{"formula": "IrO₄Sr₂", "sg": "P4/mmm", "case": "biaxially strained by -2% in the (100) plane", "xc": "DFT-PBEsol", "cell volume per atom [Å3/atom]": 15.2, "experiment": "unstrained IrO4Sr2 (I41/acd): volume = 13.89 Å³/atom (diffraction)"}
{"formula": "Mn₂P", "sg": "I4/mcm", "xc": "MACE-MPA-0 (machine-learned potential)", "bulk modulus B0 [GPa]": 167}
{"formula": "Ag₅F₄I", "sg": "I4/m", "case": "biaxially strained by +1.5% in the (001) plane", "xc": "hybrid DFT (HSE06)", "calculated min. direct gap [eV]": 2.253, "strain-induced change in total energy [meV/atom]": 2.168, "mean in-plane stress σ∥ (positive = tensile) [GPa]": 1.395}
{"formula": "FeY₄Zn₃", "sg": "P4/mmm", "xc": "DFT-PBEsol", "softest optical mode frequency at q = 0 (negative if unstable) [cm-1]": 52.71}
{"formula": "O₆SbYZr", "sg": "P312", "xc": "RPA@r²SCAN", "remark": "doubtful: it includes the strain energy of another functional's geometry", "enthalpy of formation [eV per atom]": -2.91}
{"formula": "TmZnAl", "sg": "P63/mmc", "xc": "DFT-PBEsol", "enthalpy of formation [eV per atom]": -0.38}
{"formula": "Pt₄SSe₉Ta", "sg": "P3m1", "xc": "rev-vdW-DF2", "calculated band-gap energy [eV]": 0.00}
{"formula": "AlC₂RuZr₄", "sg": "P6̄m2", "xc": "SCAN", "calculated band-gap energy [eV]": 0.00}